DFT results

Calculations on monoclinic Br2 La1 S2 Sb1 (P2_1/c, no. 14) with LDA yield a lattice parameter a of 8.647 Å, a cell parameter along the b axis of 9.032 Å, a cell parameter along the c axis of 16.558 Å and a beta of 104.65 °.

Experiment gives CdSiAs2 (I-42d) a formation enthalpy of -74.5 kJ/mol. Calculations on chalcopyrite CdSiAs2 (I-42d, no. 122) with r2SCAN+rVV10 yield a ΔH_f of -0.2 eV per atom.

Experiment gives WC (P-6m2) a formation enthalpy of -9.67 kcal/mol (α, 298.15 K). With r2SCAN0, we obtain for hexagonal WC a ΔH_f of -0.2 eV per atom.

With r2SCAN, we obtain for hexagonal Ge3 Sc5 (P6_3/mcm, no. 193) a ΔH_f of -0.9 eV per atom.

Experimentally, La2S3 (Pnma) has a Debye temperature of 317 K (α). Calculations on α-La2S3 with RPBE yield a compressional wave velocity v_p of 4.56 km/s, a transverse speed of sound of 2.41 km/s and a Debye characteristic temperature of 270 K.

With G0W0@PBE, we obtain for orthorhombic Bi3 Cs1 Se5 (Pnma, no. 62) (r2SCAN+rVV10 optimized structure) a computed minimum direct energy gap of 1.68 eV.

In experiments on La (P63/mmc), the shear modulus is 15.2 GPa (polycrystal, 298 K), the Young's modulus is 37.46 GPa (polycrystal, 298 K) and the Poisson's ratio is 0.288 (derived from other measured elastic data). Calculations on dhcp La (P63/mmc) with vdW-DF2 yield an isotropic modulus of rigidity of 13.8 GPa, a Young's modulus (isotropic average) of 35.3 GPa, an effective isotropic Poisson ratio of 0.281, a stiffness matrix element C11 of 46.2 GPa, a stiffness matrix element C12 of 20.5 GPa and a stiffness matrix element C13 of 14.6 GPa.

Measurements on Ga4 S7 Sn1 (Pc) find a band gap of 3.1 eV. With r2SCAN with independent particles and HSE06's gap, where absorption reaches 1 per μm, we obtain for monoclinic Ga4 S7 Sn1 (Pc, no. 7) (using the r²SCAN-relaxed structure) (remark: by direct transitions alone, 0.35 eV above the indirect gap) a computed opt. band gap of 3.59 eV.